At the LDA level, TaW2ReS8 (space group No. 8) (under uniaxial strain of +1% in the [001] direction) shows a DOS near E_F (about ±0.4 eV) of 0.361 states/eV per atom.

According to WC, Pd5AuAgIn5 (space group No. 8) ((100) plane strained biaxially by -1%) has a DOS near E_F (about ±0.4 eV) of 0.373 states/eV per atom.

At the PBEsol level, CeWO4 (space group No. 15) shows a DOS near E_F (about ±0.4 eV) of 1.448 states/eV per atom, a spin polarisation near the Fermi level of 45.23 % and a largest local spin magnetic moment μ_spin of 0.551 Bohr magnetons.

At the WC level, Ni9In2GaN3 (space group P-3m1) shows a DOS near E_F (about ±0.4 eV) of 0.483 states/eV per atom.

At the SOGGA level, Sc3CdIr4Rh4Al4 (space group No. 215) (remark: doubtful) shows a DOS near E_F (about ±0.4 eV) of 0.200 states/eV per atom.

At the PBEsol level, ordered W0.75Mo0.25Si2 (space group No. 65) (+3.6% biaxial strain parallel to (010), zero out-of-plane strain) shows a DOS near E_F (about ±0.4 eV) of 0.146 states/eV per atom, an E_strain of 54.68 meV/atom and an average in-plane stress (σ_xx + σ_yy)/2 (tensile > 0) of 16.86 GPa.

At the r²SCAN level, CoIn3 (space group No. 136) ((100) plane strained biaxially by -1.6%) shows a DOS near E_F (about ±0.4 eV) of 0.394 states/eV per atom, an E_strain of 5.426 meV/atom and an average in-plane stress (σ_xx + σ_yy)/2 (tensile > 0) of -2.633 GPa.

At the HSE12s level, Pd3Ni3GeSi5 (space group No. 99) (under uniaxial strain of -2.4% in the [110] direction) shows a DOS near E_F (about ±0.4 eV) of 0.227 states/eV per atom, an E_strain of 6.193 meV/atom and a uniaxial stress σ (positive in tension) of -6.377 GPa.

According to HISS, Sc2ZrNiCu2Ga3 (space group No. 46) has a DOS near E_F (about ±0.4 eV) of 0.305 states/eV per atom.

According to rev-vdW-DF2, TiNb3Se8 (space group No. 164) (same cell size and shape as TiNb3S8) has a DOS near E_F (about ±0.4 eV) of 0.507 states/eV per atom.

At the HSE06 level, HfPdAu6 (space group No. 12) (C2/m site ordering, fraction of unlike pairs = 50%) shows a DOS near E_F (about ±0.4 eV) of 0.334 states/eV per atom.

At the LDA level, cobalt oxyfluoride (space group No. 92) (AFM ↑↓↑↓) shows a DOS near E_F (about ±0.4 eV) of 0.831 states/eV per atom and a largest local spin magnetic moment μ_spin of 1.476 Bohr magnetons.

At the PBEsol level, Ca3La6BC2Pb3 (space group No. 12) shows a DOS near E_F (about ±0.4 eV) of 0.475 states/eV per atom.

At the WC level, In2Al4P3Bi3 (space group No. 156) shows a DOS near E_F (about ±0.4 eV) of 0.160 states/eV per atom.

At the BEEF-vdW level, TaSn3SSe7 (space group No. 156) ((0001) plane strained biaxially by -1%) shows a DOS near E_F (about ±0.4 eV) of 0.237 states/eV per atom, an E_strain of 1.991 meV/atom and an average in-plane stress (σ_xx + σ_yy)/2 (tensile > 0) of -1.186 GPa.

According to PBEsol, Ba4Sn2Sb5 (space group No. 10) has a DOS near E_F (about ±0.4 eV) of 0.448 states/eV per atom.

At the HSE06 level, RuSn4 (space group No. 152) shows a DOS near E_F (about ±0.4 eV) of 0.368 states/eV per atom.

According to r²SCAN, Mo3Si4C7 (space group R3m) (at 2.5 GPa) (remark: doubtful: the average over energy may be far from the value at the Fermi level itself, and can even change the other way) has a DOS near E_F (about ±0.4 eV) of 0.339 states/eV per atom.

At the LDA level, ScMn2Al5 (space group I4/mmm) shows a DOS near E_F (about ±0.4 eV) of 0.477 states/eV per atom and a largest local spin magnetic moment μ_spin of 2.250 Bohr magnetons.

At the PBEsol level, Ba2NiSi3 (space group No. 189) shows a DOS near E_F (about ±0.4 eV) of 0.386 states/eV per atom.

According to HSE03+SOC, Mg4Hg2STe5 (space group P3m1) has a DOS near E_F (about ±0.4 eV) of 0.213 states/eV per atom.

In experiments on unstrained USb2 (P4/nmm), the ordered moment is 1.9 μB (single crystal, for U, elastic neutron scattering). At the r²SCAN level, USb2 (space group P4/nmm) (+1% uniaxial strain along [100]) (remark: doubtful: the cells may be in different spin or electronic states, so their differences needn't come from the stated change) shows a DOS near E_F (about ±0.4 eV) of 0.843 states/eV per atom and a largest local spin magnetic moment μ_spin of 2.161 Bohr magnetons.

According to r²SCAN, VMo2Si3C6 (space group No. 156) (uniaxial strain ∥ [1-100]: +3%, transverse dimensions constant) has a DOS near E_F (about ±0.4 eV) of 0.308 states/eV per atom, an E_strain of 11.69 meV/atom and a uniaxial stress σ (positive in tension) of 10.86 GPa.

At the AM05 level, Sn5HgSe6 (space group No. 12) shows a DOS near E_F (about ±0.4 eV) of 0.309 states/eV per atom.